{"compound": "tetragonal SrC2", "space_group": "I4/mmm", "system": "-1.2% biaxial strain in the (110) plane", "expt.": "unstrained SrC2 (I4/mmm): volume 19.09 Å³/atom (diffraction)", "method": "r2SCAN meta-GGA", "volume [Å³ per atom]": 19}
{"compound": "Ag2YGaSe4 (silver yttrium gallium selenide)", "space_group": "I-4", "method": "PET-MAD-S 1.6 (machine-learned potential)", "volume [Å³ per atom]": 28}
{"compound": "Be4SeO3", "space_group": "P-43m", "method": "DFT-LDA", "volume [Å³ per atom]": 9}
{"compound": "V6WSn", "space_group": "Pm-3", "method": "WC", "volume [Å³ per atom]": 14}
{"compound": "MoSe3 (molybdenum selenide)", "space_group": "Imma", "method": "PBEsol+U", "volume [Å³ per atom]": 22}
{"compound": "LaO2 (lanthanum oxide)", "space_group": "P-1", "method": "HSE06 hybrid DFT", "volume [Å³ per atom]": 16}
{"compound": "γ′-TiCo3", "system": "-1.2% (111) biaxial strain", "expt.": "unstrained TiCo3 (Pm-3m): volume 11.38 Å³/atom (diffraction)", "method": "MEAM (force field)", "volume [Å³ per atom]": 12}
{"compound": "Pd-Cu-Al compound Pd2CuAl", "space_group": "Fmmm", "method": "GGA-PBEsol", "volume [Å³ per atom]": 13}
{"compound": "TiNb2TaC3 (titanium niobium tantalum carbide)", "space_group": "R3m", "method": "MACE-MPA-0 (machine-learned potential)", "volume [Å³ per atom]": 12}
{"compound": "Be2Si2P3Sb", "space_group": "C2", "method": "optPBE-vdW", "volume [Å³ per atom]": 19}
{"compound": "ScGaAu2O6 (scandium gallium gold oxide)", "space_group": "P2/m", "method": "SCAN+rVV10", "volume [Å³ per atom]": 12}
{"compound": "ilmenite TiFeO3", "expt.": "volume 10.53 Å³/atom (diffraction)", "method": "HISS", "volume [Å³ per atom]": 10}
{"compound": "YCrF6 (yttrium chromium fluoride)", "space_group": "R-3", "method": "PET-OMat-S (machine-learned potential)", "volume [Å³ per atom]": 18}
{"compound": "B2 CoZr", "expt.": "volume 16.09 Å³/atom (diffraction)", "method": "MS-B86bl", "remark": "not the ground state", "volume [Å³ per atom]": 16}
{"compound": "MoN (molybdenum nitride)", "space_group": "P63/mmc", "expt.": "MoN (P63mc): volume 10.01 Å³/atom (diffraction)", "method": "rev-vdW-DF2", "volume [Å³ per atom]": 10}
{"compound": "Mg-Ti-Zn compound MgTiZn6", "space_group": "P4/mmm", "method": "GGA-PBEsol", "volume [Å³ per atom]": 15}